First-principles data

GGA-PBEsol run on pyrite FeS2 [Pa-3] finished: volume = 13 Å³/atom [experimental value: volume = 13.24 Å³/atom (diffraction)]
GGA-PBE run on ferroelectric LiTaO3 [R3c] finished: volume = 11 Å³/atom [experimental value: volume = 10.56 Å³/atom (diffraction)]
PBEsol+D3(BJ) run on cesium auride [Pm-3m], (001) plane strained biaxially by -0.5% finished: volume = 33 Å³/atom [experimental value: unstrained CsAu (Pm-3m): volume = 38.60 Å³/atom (293 K, diffraction)]
PET-OMAD-S (machine-learned potential) run on Al3Cu [Pm-3m] finished: volume = 15 Å³/atom
GGA-PBEsol run on Hf2Au [I4/mmm], (001) plane strained biaxially by +0.8% finished: volume = 20 Å³/atom [experimental value: unstrained Hf2Au (I4/mmm): volume = 20.19 Å³/atom (diffraction)]
PET-OMAD-S (machine-learned potential) run on AgAl3 [R-3m] finished: volume = 16 Å³/atom
GGA-PBE run on Cd2TiSnO6 [R3] finished: volume = 13 Å³/atom
GGA-PBEsol run on Ga2SbN [P-4m2] finished: volume = 19 Å³/atom
PW91 run on wurtzite ZnO [P63mc] finished: volume = 12 Å³/atom [experimental value: volume = 11.90 Å³/atom (298 K, diffraction)]
PET-OMAD-S (machine-learned potential) run on gallium antimonide, (110) plane strained biaxially by +0.75% finished: volume = 29 Å³/atom
GGA-PBEsol run on wurtzite silicon carbide, [0001] axis strained uniaxially by -1.2% finished: volume = 10 Å³/atom [experimental value: unstrained SiC (P63mc): volume = 10.34 Å³/atom (diffraction)]
PET-MAD-S 1.6 (machine-learned potential) run on merenskyite (palladium ditelluride) finished: volume = 25 Å³/atom [experimental value: volume = 23.90 Å³/atom (113 K, diffraction)]